We ran rev-vdW-DF2 on HfPtSe4 in C2/m, no. 12 ((100) plane strained biaxially by +2%) and found that its cell volume per atom is 23.9 A^3/atom. We ran SevenNet-0 (machine-learned potential) on NiIn2S4 in Fd-3m (-0.75% uniaxial strain along [111]) and found that its cell volume per atom is 21.1 A^3/atom. When Ni4GeSi3 in Pm, no. 6 ((001) plane strained biaxially by -3%) is calculated with DFT-PBEsol, the cell volume per atom is 11.8 A^3/atom. When AgCuZn2 in P4/mmm, no. 123 (+3% uniaxial strain parallel to [110]) is calculated with DFT-PBE, the cell volume per atom is 14.7 A^3/atom. We ran MACE-MPA-0 (machine-learned potential) on Heusler TmAu2In and found that its cell volume per atom is 21.0 A^3/atom. In the lab, it shows a volume of 20.14 Å³/atom (diffraction). We ran DFT-PBEsol on HfV2TiSi8 in Cm, no. 8 and found that its cell volume per atom is 13.8 A^3/atom. When LaPd2P2 in I4/mmm, no. 139 is calculated with PET-OMat-S (machine-learned potential), the cell volume per atom is 17.8 A^3/atom. We ran PET-OMat-S (machine-learned potential) on HfZrMo2N4 in P-6m2 (+1% biaxial strain in the (0001) plane) and found that its cell volume per atom is 11.2 A^3/atom. We ran DFT-PBEsol on Ge3N4 in P31c and found that its cell volume per atom is 12.5 A^3/atom. We ran PET-OMat-S (machine-learned potential) on MgLaHg2 in Fm-3m, no. 225 (-1% uniaxial strain parallel to [110]) and found that its cell volume per atom is 25.6 A^3/atom. When Pb2TiSnO6 in P4/mmm (at 10 GPa) is calculated with DFT-PBE, the cell volume per atom is 12.6 A^3/atom. When 3C-SiC in F-43m, no. 216 (at 4 gigapascals) is calculated with GFN1-xTB (tight binding), the cell volume per atom is 11.1 A^3/atom. Experiment gives SiC (F-43m) at ambient pressure a volume of 10.35 Å³/atom (diffraction). When InGaSeTe in Fmmm is calculated with SevenNet-0 (machine-learned potential), the cell volume per atom is 29.5 A^3/atom. We ran DFT (LDA) on In3AlN4 in P3m1, no. 156 and found that its cell volume per atom is 14.1 A^3/atom. We ran DFT-PBEsol on ZrHg3 in Pm-3m, no. 221 and found that its cell volume per atom is 20.9 A^3/atom. In experiments on it, the volume is 20.79 Å³/atom (diffraction). When FeSb2 in I4/mcm, no. 140 is calculated with DFT-PBEsol (remark: not the ground state), the cell volume per atom is 19.0 A^3/atom. In experiments on FeSb2 (Pnnm), the volume is 20.94 Å³/atom (diffraction). We ran DFT-PBE on ScAuF4 in R-3m, no. 166 and found that its cell volume per atom is 14.0 A^3/atom. When Ru3IrO8 in P2/m, no. 10 is calculated with GFN1-xTB (tight binding), the cell volume per atom is 10.8 A^3/atom. When GdCoAgB2 in I-4m2 is calculated with DFT-PBEsol, the cell volume per atom is 12.5 A^3/atom. When Mg3Cd2O5 in I4/mmm, no. 139 is calculated with vdW-DF-cx, the cell volume per atom is 11.4 A^3/atom. We ran MACE-MPA-0 (machine-learned potential) on Li2TaOsS6 in R3, no. 146 and found that its cell volume per atom is 18.2 A^3/atom. We ran PET-OMAD-S (machine-learned potential) on Sr2HfTiO6 in Fm-3m (-1% biaxial strain in the (001) plane) and found that its cell volume per atom is 12.5 A^3/atom. We ran DFT-PBEsol on Mg2Sn2S3Se in Pm, no. 6 and found that its cell volume per atom is 21.5 A^3/atom. When KScZr2O6 in P4/mmm, no. 123 is calculated with MACE-MPA-0+D3(BJ) (machine-learned potential), the cell volume per atom is 13.8 A^3/atom. When CdZn5O6 in P3m1, no. 156 ((0001) plane strained biaxially by -0.5%) is calculated with PET-OMat-S (machine-learned potential), the cell volume per atom is 13.0 A^3/atom. We ran PET-OMat-S (machine-learned potential) on CdHg4S5 in I-4m2 (+1.5% uniaxial strain along [110]) and found that its cell volume per atom is 26.9 A^3/atom. We ran PET-MAD-S 1.6 (machine-learned potential) on heazlewoodite (Ni3S2) ((11-20) plane strained biaxially by +2.4%) and found that its cell volume per atom is 13.5 A^3/atom. When unstrained Ni3S2 (R32) is measured, the volume is 13.50 Å³/atom (diffraction). We ran DFT (LDA) on HfZrN2 in P-3m1, no. 164 (-1.5% uniaxial strain parallel to [11-20]) and found that its cell volume per atom is 11.3 A^3/atom. We ran PET-OMat-S (machine-learned potential) on ZnB4Ge in Pmmm, no. 47 (at 9 gigapascals) and found that its cell volume per atom is 9.2 A^3/atom. When GeBiSbS4 in R3m, no. 160 is calculated with rev-vdW-DF2, the cell volume per atom is 23.7 A^3/atom. We ran SevenNet-0 (machine-learned potential) on LiBiTi2O6 in R3, no. 146 ((0001) plane strained biaxially by -1%) and found that its cell volume per atom is 11.6 A^3/atom. We ran DFT-PBEsol on fcc Au and found that its cell volume per atom is 17.0 A^3/atom. As measured, it has a volume of 16.96 Å³/atom (diffraction).